Computed values

We ran r2SCAN+rVV10 on brucite magnesium dihydroxide (P-3m1, #164) (remark: has imaginary modes; without LO-TO splitting) and found that its highest-frequency Γ mode without LO–TO splitting is 3824 cm^-1. In experiments on Mg(OH)2 (P-3m1), the highest zone-centre phonon is 3697 cm⁻¹ (brucite, powder, FTIR). We ran DFT (r2SCAN) on VRh3 (Pm-3m) and found that its rms atomic displacement of vanadium per Cartesian direction at 298 K is 0.069 angstrom and its rms atomic displacement of rhodium per Cartesian direction at 298 K is 0.058 angstrom. When electrons in triclinic Na3MgHP2O8 (P-1, #2) is calculated with HSE06+SOC, the (PF/τ)_max (300 K) is 2.9 ×10¹⁰ W/(m K² s), the (PF/τ)_max (600 K) is 8.1 ×10¹⁰ W/(m K² s) and the (PF/τ)_max (900 K) is 15 ×10¹⁰ W/(m K² s). When rhombohedral ZnIn2SnO6 (zinc indium tin oxide) (R3, #146) (at 300 K) is calculated with DFT (r2SCAN), the 100 × F_cubic/F_harmonic at classical thermal displacements is 16, the four-phonon percentage of the total scattering rate of heat-carrying phonons is 8 and the wave-like tunneling share of κ_L in percent is 4. We ran DFT (r2SCAN) on triclinic In3ZrF7 (indium zirconium fluoride) (P1, #1) and found that its powder SHG coefficient is 5.81 pm/V, its largest nonlinear optical coefficient d with fundamental and second harmonic polarised in the same direction is 10.2 pm/V and its Miller's delta is 0.199 pm/V. We ran HSE06+SOC on holes in C6H12Li2O12S2 (P-1) (remark: The holes are so heavy that they may hop rather than move in bands, which the calculation assumes) and found that its Seebeck coefficient α for a doping density of 1e+18/cm³ at 300 K is 756 μV/K, its Seebeck coefficient α for a doping density of 1e+19/cm³ at 300 K is 557 μV/K, its Seebeck coefficient α for a doping density of 1e+20/cm³ at 300 K is 358 μV/K and its Seebeck coefficient α for a doping density of 1e+21/cm³ at 300 K is 148 μV/K. We ran DFT (r2SCAN) on rhombohedral RbYbO2 (rubidium ytterbium oxide) (R-3m, #166) and found that its rms atomic displacement of rubidium per Cartesian direction at 0 K is 0.046 angstrom, its rms atomic displacement of ytterbium per Cartesian direction at 0 K is 0.030 angstrom and its rms atomic displacement of oxygen per Cartesian direction at 0 K is 0.057 angstrom. We ran DFT (r2SCAN) on orthorhombic Ho2SiO4Se (Pbcm, #57) (at 600 K) and found that its lattice thermal conductivity is 1.6 W/m·K, its κ_L (isotopically pure) is 1.6 W/m·K, its lattice thermal conductivity at a crystallite size of 100 nm is 1.4 W/m·K, its thermal diffusivity of the lattice is 0.59 mm²/s, its volumetric heat capacity at constant volume is 2.74 MJ/(m³ K) and its heat-capacity-weighted anharmonic linewidth (% of frequency) is 3.7.